DFT results

Formula, Symmetry, System, Theory, Remark, Result, measured
Rb4Ge(P2Se6)2, Pca21, on the r2SCAN+rVV10 structure, "G0W0 and the Bethe-Salpeter equation, for the lowest exciton, which may be dark or indirect", -, theoretical optical gap 2.31 eV, Rb4Ge(P2Se6)2 (orthorhombic): band gap 2.0 eV
Ba2ZnSi2O7, C2/c, -, r2SCAN0, -, theoretical least direct gap 7.23 eV, -
alpha-cobalt iodide, P-3m1, -, revTPSS, it relaxed far from the starting structure; in its own antiferromagnetic order, net moment 0.00 μB per atom, -
rock-salt samarium monosulfide, -, 4f electrons treated as valence, r2SCAN0, -, elastic constant C33 128 GPa; elastic constant C44 27.1 GPa; elastic constant C66 27.1 GPa, C44 26.9 GPa (cubic)
spinel silver molybdate, -, -, DFT (PBE), -, volume 15.0 Å³ per atom, "volume 14.45 Å³/atom (298 K, diffraction)"
strontium lithium nitridoaluminate (LiSrAl3N4), P-1, -, r2SCAN+D3, -, energy of formation -1.43 eV per atom, -
sodium peroxide (Na2O2), P-62m, -, BEEF-vdW, -, theoretical band gap 1.93 eV, -
Cs2Hg3I8, Cm, using the r2SCAN-rVV10 relaxed structure, DD-RSH-CAM with spin-orbit coupling, -, theoretical least direct gap 3.33 eV, -
lead tetraborate (PbB4O7), Pmn2_1, -, PBE0, -, volume 8.6 Å³ per atom, "volume 8.58 Å³/atom (293 K, diffraction)"
α-tungsten hexachloride, -, -, r2SCANh, -, volume 27.9 Å³ per atom, volume 25.50 Å³/atom (diffraction)
monticellite (calcium magnesium orthosilicate), Pnma, -, HSE06+D3, -, theoretical least direct gap 6.70 eV, -
chalcopyrite CdSiAs2, I-42d, -, DFT (PBE), -, lattice constant a 5.972 Å; lattice constant c 11.084 Å, "a = 5.885, c = 10.881 Å (chalcopyrite, 298 K)"
wurtzite-derived beryllium silicon nitride, -, -, revPBE, -, energy of formation -1.05 eV per atom, -
titanium dibromide (TiBr2), P-3m1, -, HSE06+D3, -, volume 25.3 Å³ per atom, -
chalcopyrite silver indium sulfide, I-42d, -, r2SCAN0, -, lattice constant a 5.899 Å; lattice constant c 11.267 Å, "a = 5.828, c = 11.19 Å (chalcopyrite, 298 K, low-temperature form)"
o-Fe7C3, Pnma, -, revPBE, -, lattice constant a 4.541 Å; lattice constant b 6.892 Å; lattice constant c 11.795 Å, "a = 4.537, b = 6.892, c = 11.913 Å (diffraction, on the paper's own axes)"
BaSm2Ti4O12, Pm, -, r2SCAN0, 4f levels left out, theoretical band gap 4.90 eV, -
BaV2O6·H2O, P2_12_12_1, -, SCAN, -, volume 13.4 Å³ per atom, -
CrBr3, R-3, -, DFT (PBE), -, spin moment of Cr 2.80 μB, "ordered moment 2.83 μB (rhombohedral BiI3 type, for Cr, polarized neutron diffraction)"
orthorhombic germanium disulfide, -, -, r2SCAN+rVV10, -, energy of formation -0.39 eV per atom, "GeS2 (P21/c): formation enthalpy -125 kJ/mol (at 298 K, by fluorine bomb calorimetry)"
chalcopyrite AgFeSe2, I-42d, -, RPBE, -, volume 25.4 Å³ per atom, -
magnesium thiogallate (MgGa2S4), C2/c, -, r2SCANh, -, static permittivity 9.0, -
B2 YIr, Pm-3m, -, LAK, -, volume 21.0 Å³ per atom, volume 19.65 Å³/atom (diffraction)
scheelite LLF, -, -, PBE+D3, -, elastic constant C33 165 GPa; elastic constant C44 39.1 GPa; elastic constant C66 23.3 GPa, -
mercury indium selenide (HgIn2Se4), I-4, -, hybrid DFT (HSE06), -, volume 29.6 Å³ per atom, volume 28.00 Å³/atom (diffraction)
CrSb2, Pnnm, -, rVV10, -, spin moment of Cr 2.54 μB, "ordered moment 1.9 μB (orthorhombic marcasite, for Cr, neutron diffraction)"
fluorite-type AuGa2, -, -, LAK, -, energy of formation -0.16 eV per atom, -
potassium cyanide (KCN), Pmmn, -, RPBE, -, isotropic shear modulus 4.34 GPa; isotropic Young's modulus 11.6 GPa; isotropic Poisson's ratio 0.340, -
tetragonal barium tungstate, -, -, PBE+U, -, lattice constant a 5.703 Å; lattice constant c 12.810 Å, "a = 5.604, c = 12.708 Å (X-ray powder diffraction)"
CTGS (Ca3Ga3TaSi2O14), P321, -, LAK, -, bulk modulus 112 GPa, -
monoclinic sodium nickel oxide, -, -, DFT (LDA), -, elastic constant C33 214 GPa; elastic constant C44 74.8 GPa; elastic constant C66 83.6 GPa, -
grossular garnet Ca3Al2Si3O12, -, -, PBE0, -, theoretical least direct gap 7.82 eV, -